DFT results

Crystal; Space group; Case; Functional; Result; observed
La2LuY3Bi6; C2/m; -; DFT-LDA; density of states within about 0.4 eV of the Fermi energy 0.183 states/eV per atom; -
GdCo2IrPt2; Imma; -; HISS; "density of states within about 0.4 eV of the Fermi energy 0.324 states/eV per atom; spin polarization P close to the Fermi level 1.53 %; maximum local spin moment 7.005 μB"; -
WRu3Al2; P4/mmm; -; DFT-LDA; density of states within about 0.4 eV of the Fermi energy 0.539 states/eV per atom; -
CaAgCuSi2; F222; -; r2SCAN meta-GGA; "density of states within about 0.4 eV of the Fermi energy 0.293 states/eV per atom; highest Γ-point phonon frequency of the simulation cell 439.5 cm^-1"; -
LaCo2Ge2; I4/mmm; -; DFT-LDA; density of states within about 0.4 eV of the Fermi energy 0.891 states/eV per atom; -
Mg2CuAgAl2; C2/m; -; WC; density of states within about 0.4 eV of the Fermi energy 0.270 states/eV per atom; -
ScPtNiIn; I-4m2; -; HSE06 hybrid DFT; "density of states within about 0.4 eV of the Fermi energy 0.417 states/eV per atom; highest Γ-point phonon frequency of the simulation cell 245.9 cm^-1"; -
Pt4S3Se5; P3m1; -; rVV10; "density of states within about 0.4 eV of the Fermi energy 0.258 states/eV per atom; shear modulus (VRH average) 32.69 GPa; Hill Young's modulus E_H 81.43 GPa; C11 169.9 GPa; C12 54.68 GPa; C13 33.63 GPa"; -
Ba6Sn2PbGe3; C2; -; r2SCAN meta-GGA; "density of states within about 0.4 eV of the Fermi energy 0.397 states/eV per atom; highest Γ-point phonon frequency of the simulation cell 159.2 cm^-1; ΔH_mix relative to Ba2SnGe (Amm2) and Ba2PbGe (Amm2) -0.018 meV/atom"; -
Rh2NiAl3; P4/mmm; -; TPSS; density of states within about 0.4 eV of the Fermi energy 0.387 states/eV per atom; -
MgScPt; P2_1/m; -; HSE06 hybrid DFT; density of states within about 0.4 eV of the Fermi energy 0.455 states/eV per atom; -
PVO4; I41/amd; -; r2SCAN meta-GGA; "density of states within about 0.4 eV of the Fermi energy 0.242 states/eV per atom; spin polarization P close to the Fermi level 100 %; maximum local spin moment 1.794 μB"; PVO4 (Cmcm): ordered moment = 0.8 μB (for V, 2 K, neutron powder diffraction)
CSi11; P3m1; -; DFT-LDA; density of states within about 0.4 eV of the Fermi energy 0.074 states/eV per atom; -
Ba3Lu2O7; I4/mmm; P = 3 GPa; rev-vdW-DF2; density of states within about 0.4 eV of the Fermi energy 0.876 states/eV per atom; -
Sc3Hf2AlRh6; Immm; -3.6% biaxial strain in the (010) plane; AM05; density of states within about 0.4 eV of the Fermi energy 0.507 states/eV per atom; -
Na4Ni3Pd3; Cm; -; PBEsol+SOC; "density of states within about 0.4 eV of the Fermi energy 1.106 states/eV per atom; maximum local spin moment 0.525 μB; maximum absolute local orbital moment 0.064 μB"; -
Nb3Mo2Co; P4/mmm; -; vdW-DF-cx; density of states within about 0.4 eV of the Fermi energy 0.932 states/eV per atom; -
Ti8LiPtCu2; C2/m; -; WC; density of states within about 0.4 eV of the Fermi energy 0.810 states/eV per atom; -
Mg6La4CuAg; Fmm2; -; HSE06 hybrid DFT; "density of states within about 0.4 eV of the Fermi energy 0.678 states/eV per atom; shear modulus (VRH average) 18.94 GPa; Hill Young's modulus E_H 48.42 GPa; highest Γ-point phonon frequency of the simulation cell 254.4 cm^-1; ΔH_mix relative to Mg3La2Ag (Pmm2) and Mg3La2Cu (Pmm2) 1.521 meV/atom; Poisson's ratio from the Hill-averaged bulk and shear moduli 0.278"; -
SrCaRu2P2; Imma; -; HSE06 hybrid DFT; density of states within about 0.4 eV of the Fermi energy 0.394 states/eV per atom; -
chromium ditelluride; Pa-3; -; HSE06 hybrid DFT; "density of states within about 0.4 eV of the Fermi energy 0.346 states/eV per atom; spin polarization P close to the Fermi level 78.36 %; maximum local spin moment 4.022 μB"; -
Sr4Sc4In3Ga; I4mm; -; optPBE-vdW; density of states within about 0.4 eV of the Fermi energy 0.810 states/eV per atom; -
Ta3TeS; Cmcm; -; vdW-DF3-opt2; "density of states within about 0.4 eV of the Fermi energy 0.594 states/eV per atom; ΔH_mix relative to Ta3Te2 (I4/mmm) and Ta3S2 (I4/mmm) -9.257 meV/atom"; -
Sr3Ca3CoCu2Al3; Cm; -; r2SCAN meta-GGA; density of states within about 0.4 eV of the Fermi energy 0.847 states/eV per atom; -